Computed values

DyRu2P2 in No. 139
functional: r2SCAN
density: 9.15 g/cm³
energy above competing phases: -27 meV/atom
states at Fermi level: 0.37 per eV per atom

LiAlC in No. 216
functional: r2SCAN
density: 2.61 g/cm³
energy above competing phases: 29 meV/atom
cohesive energy: 4.46 eV/atom

half-Heusler HfNiSn in F-43m
functional: HSE06 with spin-orbit coupling
band gap by HSE06 with spin-orbit coupling: 0.41 eV
inversion energy by HSE06 (negative if inverted): 1.22 eV
topological band gap by HSE06: 0.00 eV

PtIn$_{10}$ in No. 123
functional: r2SCAN
magnetic moment: 0.00 μB/atom

Ti2TcB2 in No. 127
functional: anisotropic Eliashberg theory in r2SCAN
superconducting temperature by anisotropic Eliashberg theory in r2SCAN: 0.0 K

PrRuBN in No. 129
functional: r2SCAN
density: 8.08 g/cm³
energy above competing phases: 4 meV/atom
states at Fermi level: 0.45 per eV per atom

Zn2ScGaO5 in R3m
functional: r2SCAN
electron effective mass: 0.35 m_e

Ac2RuZn in Amm2
functional: r2SCAN
logarithmic mean energy of the phonons that couple in r2SCAN: 5.9 meV
London penetration depth without defects in r2SCAN: 78 nm
coherence length without defects in r2SCAN: 70 nm
spread of the superconducting gap over the Fermi surface in r2SCAN: 21 %
product of λ and the phonons' mean square energy in r2SCAN: 61 meV²

gamma-TeO$_{2}$
functional: HSE06, of the electrons alone, at long wavelengths
birefringence: 0.117
refractive index: 2.023
measured: TeO2 (P41212): refractive index 2.26 (at 633 nm); TeO2 (tellurite, Pbca): size of the birefringence 0.35 (single crystal, at 671 nm)

Tl$_{4}$SrSe$_{3}$ in No. 140
functional: r2SCAN+rVV10
electron effective mass: 0.20 m_e

NbMo$_{2}$Al in No. 131
functional: r2SCAN+rVV10
magnetic moment: 0.00 μB/atom

KBaHg$_{2}$Sn$_{2}$ in No. 164
functional: r2SCAN
remark: the magnetic order is undecided
magnetic moment: 0.11 μB/atom

rock salt InAs in No. 225
functional: r2SCAN
magnetic moment: 0.00 μB/atom

HBr phase III
functional: time-dependent LDA
main peak of electron energy loss by TDDFT: 19.0 eV

LiYZn$_{4}$ in No. 65
functional: phonons alone in r2SCAN, at 300 K
mean free path of electrons at 300 K in r2SCAN: 6.0 nm

Li$_{2}$HfN$_{2}$ in No. 164
functional: r2SCAN
volume: 9.9 Å³/atom

K$_{2}$AuBi in No. 194
functional: r2SCAN+rVV10
density: 6.15 g/cm³
energy above competing phases: 84 meV/atom
cohesive energy: 2.45 eV/atom
states at Fermi level: 0.05 per eV per atom

Lu$_{2}$IrPt in No. 123
functional: r2SCAN
remark: the magnetic order is undecided
largest atomic moment: 0.16 μB
magnetisation: 0.00 T
size of the spin polarisation at Fermi level: 0.0 %
lead of parallel spins over the best other order: 0.0 meV per magnetic atom

CaAl2Sb2 in R-3m
functional: HSE06
theoretical band gap: 0.33 eV

NaBeP in No. 129
functional: an optimally tuned hybrid (PBE-based)
theoretical excess of the least direct gap over the band gap, by the optimally tuned hybrid: 0.06 eV
tuned share of exact exchange at short range: 24.5 %
spread of the Wannier function that it's tuned on: 3.06 Å²

Sr2ZrGeO6 in I4/m
functional: r2SCAN
electronic permittivity: 4.10
lowest optical vibration at Γ: -16 cm⁻¹
highest vibration at Γ, with the longitudinal shift: 826 cm⁻¹

K$_{2}$CaSiO$_{4}$ in No. 82
functional: r2SCAN
magnetic moment: 0.00 μB/atom

LiNbWO$_{6}$ in No. 146, gap: HSE06
functional: the Bethe-Salpeter equation (on r2SCAN's bands)
binding energy of the lowest singlet exciton by the Bethe-Salpeter equation: 0.718 eV
height of the first bright exciton above the lowest singlet: 125 meV
separation of the lowest singlet from the first that isn't dark: 85 meV
total oscillator strength of the first bright exciton: 0.14 per nm³
best-polarised oscillator strength of the first bright exciton: 0.2 per nm³
height of the lowest singlet exciton above the lowest triplet: 324.7 meV

Ca$_{3}$SbN in No. 194
functional: r2SCAN
volume: 23.1 Å³/atom
measured: Ca3SbN (Pm-3m): volume 22.87 Å³/atom (diffraction)